Simulation summary

Zr3GeO8 (space group P-43m) was studied in LAK, where its isotropic shear modulus μ (Hill approximation) equals 95.11 GPa, its Young's modulus (Voigt–Reuss–Hill average) equals 250.5 GPa, its ν (Hill average) equals 0.317, its longitudinal wave velocity of the polycrystalline aggregate equals 7.763 km/s and its vt (polycrystal) equals 4.018 km/s.

Within PBEsol, HgZnSe2 (space group R3m) (-1% biaxial strain in the (0001) plane) is found to have an atomic volume of 25.2 Å³ per atom.

Within r²SCAN, hexagonal Co6 Mo1 Ti1 (space group P-6m2) (biaxially strained by -1.2% in the (0001) plane) is found to have an out-of-plane strain ε⊥ for the (0001) orientation of 0.686 %.

tetragonal Hg1 S5 Zn4 (space group I-4m2) was studied in Stillinger-Weber (force field), where its atomic volume equals 20.8 Å³ per atom.

rock-salt CdO was studied in r²SCAN+D3(BJ), where its atomic volume equals 12.9 Å³ per atom. Experimentally, it has a volume of 12.94 Å³/atom (diffraction).

hexagonal Hf1 N4 Nb1 Ta2 (space group P-6m2) (biaxially strained by +3.6% in the (0001) plane) was studied in PBE, where its electronic density of states near the Fermi level (within about 0.2 eV) equals 0.312 states/eV per atom.

monoclinic Be3 Cd3 S5 Se1 (space group Cm) was studied in PBEsol, where its ΔHf equals -0.71 eV/atom.

Within PBEsol, GaInY2N4 (space group P2/m) is found to have an electron effective mass m* of 0.20 m0.